DFT results

At the DFT (r2SCAN) level, hexagonal BaGa2O4 (space group P6322) shows a density of 5.06 g/cm³ and a cohesive energy of 5.11 eV/atom. According to r²SCAN+rVV10, tetragonal Ba2Mn4As2Te3 (space group I4/mmm) has a formation energy of -1.01 eV per atom. According to DFT (r2SCAN), monoclinic La2PoI4 (space group C2/m) has a formation energy of -1.70 eV per atom. According to DFT-PBE, YNi2Al3 (space group P6/mmm) has a density of 4.97 g/cm³, an energy above competing phases of -9 meV/atom, a cohesive energy of 4.66 eV/atom and a states at Fermi level of 0.40 per eV per atom. At the r²SCAN+rVV10 level, Cs2HgZnF6 (space group Fm-3m) shows a volume of 16.6 Å³ per atom. According to DFT (r2SCAN), trigonal CsV(SO4)2 (space group P-3) has a largest atomic moment of 1.56 μB, a magnetisation of 0.13 T and a lead of parallel spins over the best other order of 0.0 meV per magnetic atom. According to r²SCAN+U, monoclinic Ni2V2O7 (space group C2/m) has a net magnetic moment of 0.00 μB per atom. At the r²SCAN+U level, monoclinic Cs2FeO4 (space group C2/m) shows a net magnetic moment of 0.00 μB per atom. According to r²SCAN+U, triclinic Fe2V4O13 (space group P-1) has a net magnetic moment of 0.00 μB per atom. At the PBEsol+U, of the electrons alone, at long wavelengths level, triclinic LaCoO3 (space group P-1) shows a refractive index of 3.048 and a birefringence of 0.384. According to r²SCAN+U, tetragonal Na2AlMoF6 (space group I4/mmm) has a volume of 15.5 Å³ per atom. At the r²SCAN0 level, trigonal LiYF4 (space group P3) shows a formation energy of -4.10 eV per atom. According to DFT (r2SCAN), orthorhombic UWC2 (space group Pnma) has a formation energy of -0.38 eV per atom. At the DFT (r2SCAN) level, rhombohedral Ag3VO4 (space group R3m) shows a volume of 14.8 Å³ per atom. When Ag3VO4 (C2/c) is measured, the volume is 14.55 Å³/atom (153 K, diffraction). At the DFT (r2SCAN) level, V3Al (space group Fm-3m) shows a volume of 14.2 Å³ per atom. At the optB86b-vdW level, trigonal TlPd2Se3 (space group P-3m1) shows a volume of 22.7 Å³ per atom.